{"formula": "L12 ZrIr3", "xc": "DFT-r2SCAN", "field gradient Vzz (Ir) [×10²¹ V/m²]": -4.71, "field gradient's asymmetry (Ir)": 0.00, "quadrupole coupling size (Ir) [MHz]": 92.8, "highest NQR line (Ir) [MHz]": 46.4}
{"formula": "Y2Pt6GaB (yttrium platinum gallium boride)", "sg": "R-3m", "xc": "DFT-r2SCAN", "field gradient Vzz (Pt) [×10²¹ V/m²]": -21.4, "field gradient's asymmetry (Pt)": 0.19}
{"formula": "Cs2CuBr7 (cesium copper bromide)", "sg": "I4/mmm", "xc": "r2SCAN+rVV10 shifted to the HSE06 gap", "direct absorption at 589 nm [per μm]": 28}
{"formula": "Ca4AuZn3 intermetallic", "sg": "Pmm2", "xc": "DFT-r2SCAN", "field gradient Vzz (Au) [×10²¹ V/m²]": 15.9, "field gradient's asymmetry (Au)": 0.89, "quadrupole coupling size (Au) [MHz]": 211, "highest NQR line (Au) [MHz]": 118}
{"formula": "ScRuAuZn", "sg": "Pmmm", "case": "197Au Mössbauer spectrum", "xc": "DFT-r2SCAN", "quadrupole splitting (Au) [mm/s]": 2.92, "field gradient Vzz (Au) [×10²¹ V/m²]": 27.4, "field gradient's asymmetry (Au)": 0.16}
{"formula": "MgVO3 (magnesium vanadium oxide)", "sg": "P-1", "xc": "r2SCAN+U", "net moment [μB per atom]": 0.00}
{"formula": "film of Bi2OS2 (001) on Cu3NbSe4 (100)", "xc": "r2SCAN+rVV10 with HSE06 band edges", "valence offset (film less substrate) [eV]": -0.06, "conduction offset (film less substrate) [eV]": -1.54}
{"formula": "TaMnSi (tantalum manganese silicide)", "sg": "Pnma", "xc": "r2SCAN + spin-orbit coupling", "orbital moments (spins along b, Ta) [μB]": -0.023, "orbital moments (spins along b, Mn) [μB]": 0.074, "orbital moments (spins along b, Si) [μB]": -0.003, "orbital moments (spins along c, Ta) [μB]": -0.019, "orbital moments (spins along c, Mn) [μB]": 0.062, "orbital moments (spins along c, Si) [μB]": -0.002}
{"formula": "RbFeIO6", "sg": "P312", "xc": "DFT-r2SCAN", "electron density of states mass [m_e]": 17, "effective density of conduction states at 300 K [per cm³]": 1.7e+21, "distance to the next conduction band of its spin [eV]": 0.00, "distance to the conduction bottom of the other spin [eV]": 0.31, "hole mass [m_e]": 4.7, "hole density of states mass [m_e]": 5.9}
{"formula": "Ag3Au2Zn intermetallic", "sg": "Cmmm", "xc": "DFT-r2SCAN", "field gradient Vzz (Au) [×10²¹ V/m²]": -3.26, "field gradient's asymmetry (Au)": 0.56, "quadrupole coupling size (Au) [MHz]": 43.1, "highest NQR line (Au) [MHz]": 22.6}
{"formula": "U2N2Te", "sg": "I4/mmm", "xc": "DFT-r2SCAN", "volume [Å³ per atom]": 19.6, "experiment": "volume 19.80 Å³/atom (diffraction)"}
{"formula": "YNb3S6 (yttrium niobium sulfide)", "sg": "P63/mcm", "case": "mobile electrons", "xc": "HSE06 + spin-orbit coupling", "highest power factor over relaxation time (600 K) [×10¹⁰ W/(m K² s)]": 23, "highest power factor over relaxation time (900 K) [×10¹⁰ W/(m K² s)]": 38}
{"formula": "MoPd6Al intermetallic", "sg": "P4/mmm", "xc": "r2SCAN + spin-orbit coupling", "magnetic anisotropy constant [MJ/m³]": 0.11, "magnetic anisotropy energy [meV per magnetic atom]": 0.079}
{"formula": "CsBi intermetallic", "sg": "P21/c", "xc": "r2SCAN shifted to the HSE06 gap + spin-orbit coupling", "onset of direct absorption at 10 per μm [eV]": 0.93}
{"formula": "Ta2VSe2S4", "sg": "R3m", "xc": "r2SCAN + spin-orbit coupling", "magnetic anisotropy constant [MJ/m³]": -5.12, "magnetic anisotropy energy [meV per magnetic atom]": -5.7}
{"formula": "GaAl2Te3 (gallium aluminum telluride)", "sg": "C2/m", "xc": "r2SCAN + spin-orbit coupling", "undoped Seebeck coefficient (best conducting, 900 K) [μV/K]": -114}